Simulation summary

Q: What does HSE06 give for Nd3ZnAlO7 (space group P63) (remark: 4f levels left out)?
A: The calculated minimum direct band gap is 4.99 eV.

In the lab, Cs2HfCl6 (Fm-3m) shows an optical gap of 5.6 eV (powder, photoluminescence excitation maximum of the intrinsic 375 nm emission) and a density of 3.9 g/cm³ (single crystal).
Q: What does HSE06+D3 give for Cs2HfCl6 (space group Fm-3m, no. 225)?
A: The calculated minimum direct band gap is 5.55 eV, the calculated SOC-corrected band gap is 5.46 eV, the crystal density is 4.02 g/cm^3 and the formation energy ΔE_cp relative to the most competing phases is -71 meV atom⁻¹.

As measured, Ta2O5 (Amm2) has a band gap of 4.0 eV (powder, diffuse reflectance).
Task: estimate the r2SCAN+rVV10 result for Ta2O5 (space group I4/mmm, no. 139).
Answer: calculated minimum direct band gap 3.98 eV

In experiments on WTe2 (1T'), the band gap is 0.06 eV (monolayer, film, epitaxial, approximate, spin-orbit gap, STS and ARPES).
Q: What does HSE06 give for 2H-WTe2?
A: The calculated minimum direct band gap is 1.36 eV and the calculated SOC-corrected band gap is 0.97 eV.

Task: estimate the HSE06 result for Tb2MnSe4 (space group Pnma, no. 62) (remark: 4f levels left out).
Answer: calculated minimum direct band gap 2.61 eV and calculated SOC-corrected band gap 2.52 eV

Task: estimate the HSE06+D3 result for Sn2TeBr2 (space group R-3m, no. 166).
Answer: calculated minimum direct band gap 1.51 eV, calculated SOC-corrected band gap 1.37 eV, crystal density 5.44 g/cm^3 and formation energy ΔE_cp relative to the most competing phases 59 meV atom⁻¹

Task: estimate the HSE06 result for SrO2 (space group C2/c).
Answer: calculated minimum direct band gap 5.34 eV

Task: estimate the r2SCAN+rVV10 result for LaDyO2Cl2 (space group P21/m, no. 11) (remark: 4f levels left out).
Answer: calculated minimum direct band gap 4.71 eV

Q: What does HSE06 give for W2MoTe6 (space group Cmcm, no. 63)?
A: The calculated minimum direct band gap is 1.37 eV and the calculated SOC-corrected band gap is 0.96 eV.

Task: estimate the HSE06 result for La3RhO7 (space group Cmcm, no. 63).
Answer: calculated minimum direct band gap 1.24 eV

Task: estimate the HSE06 result for orthorhombic Ag2SO4.
Answer: calculated minimum direct band gap 3.29 eV

In the lab, ZnS (P63mc) shows a band gap of 3.91 eV (2H, 2 K, gap at Gamma) and a density of 4.09 g/cm³ (wurtzite 2H, X-ray density).
Task: estimate the HSE06+D3 result for wurtzite ZnS (space group P63mc).
Answer: calculated minimum direct band gap 3.53 eV, crystal density 4.20 g/cm^3 and formation energy ΔE_cp relative to the most competing phases -538 meV atom⁻¹

As measured, LaScO3 (Pnma) has a band gap of 6.0 eV (onset of optical conductivity). As measured, LaScO3 (perovskite, Pnma) has a density of 5.786 g/cm³ (from unit-cell volume).
Task: estimate the HSE06 result for LaScO3 (space group P63/mmc, no. 194).
Answer: calculated minimum direct band gap 5.02 eV, calculated SOC-corrected band gap 4.91 eV, crystal density 5.14 g/cm^3 and formation energy ΔE_cp relative to the most competing phases 87 meV atom⁻¹

Q: What does HSE06 give for cubic EuTiO3?
A: The calculated minimum direct band gap is 0.62 eV.

Q: What does HSE06 give for BaTbCuSeS2 (space group Pnma) (remark: 4f levels left out)?
A: The calculated minimum direct band gap is 1.95 eV and the calculated SOC-corrected band gap is 1.93 eV.

Q: What does HSE06 give for Ag3Sn2Si3P6 (space group I-43m, no. 217)?
A: The calculated minimum direct band gap is 0.51 eV.